Formula; Space group; Method; Cell volume per atom [Å³/atom]; expt.
ordered Ta₀.₅Nb₀.₅Cr₂; I4̄m2; DFT (PBEsol); 13.5; -
ordered RuSi₀.₇₅Ge₀.₂₅; R3; MACE-MPA-0 (machine-learned potential); 13.6; -
Pd8SnSb2; C2/m; DFT (PBEsol); 16.3; -
Pb1 Rh3; Fmmm; DFT (r2SCAN); 15.8; -
Ge2 Ru3 V2; R3m; PET-OMAD-S (machine-learned potential); 14.2; -
ZrCoGe; Cmc21; DFT (PBEsol); 15.3; -
Cu4In4TeSe3S4; P1; PET-OMat-S+D3(BJ) (machine-learned potential); 23.1; -
F3 Li1 Mo1 Na2 O3; R3; CHGNet 0.3.0 (machine-learned potential); 13.0; -
Nd1 Rb1 S2; R3̄m; DFT (PBEsol); 28.0; volume = 29.06 Å³/atom (293 K, diffraction)
AlSe; R-3m; HSE06+D3(BJ); 23.9; -
Au5 Co1; P4/mmm; DFT (r2SCAN); 16.6; -
Ba1 Ca2 Mg1; P4/mmm; DFT (PBEsol); 39.8; -
Al6 Ca1 Ir1; P4/mmm; SevenNet-0 (machine-learned potential); 19.5; -
ordered Hf₀.₇Zr₀.₃; Immm; SevenNet-l3i5 (machine-learned potential); 22.6; -
Al3 Ti4; Cmmm; hybrid DFT (HSE06); 16.1; -
Cd3 Pb1 Sn1 Te5; Cm; PET-OMat-S (machine-learned potential); 31.0; -
Au1 Sb3 Sn4; Pmn2₁; DFT (r2SCAN); 35.0; -
SrPt2Si; P6222; DFT (PBEsol); 19.9; -
Ge1 Pr1 Si1; Imma; DFT (PBEsol); 20.4; -
Ag6 Au1 Cu1 Sc4; I4mm; DFT (r2SCAN); 18.1; -
Al1 Nb5 W4; P4/mmm; DFT (r2SCAN); 16.8; -
NaAcPo2; R-3m; PET-MAD-S 1.6 (machine-learned potential); 38.5; -
As2 Au1 Cs5; R3̄m; hybrid DFT (HSE06); 40.9; -
Mn1 Ni3 Pd1; C2; MACE-MPA-0 (machine-learned potential); 12.4; -
CaCuP2; Cmcm; MACE-MPA-0 (machine-learned potential); 17.6; -
Cd1 Cu1 Ga1 S3; Cm; DFT (PBEsol); 20.2; -
Al1 Co1 Cu5; R3m; MACE-MPA-0 (machine-learned potential); 12.3; -
Li1 Na1 Se2 Zn1; C2/m; DFT (PBEsol); 21.8; -
Ge2 La1 Rh1 Zn1; I4̄m2; DFT (r2SCAN); 18.9; -
Al1 As2 Ga4 P3; F222; SG4; 21.0; -
C1 F2 N2 Sr2; P3̄m1; DFT-LDA; 15.8; -
Al1 As1 In1 Sb1; Pmn2₁; PET-OMAD-S (machine-learned potential); 28.5; -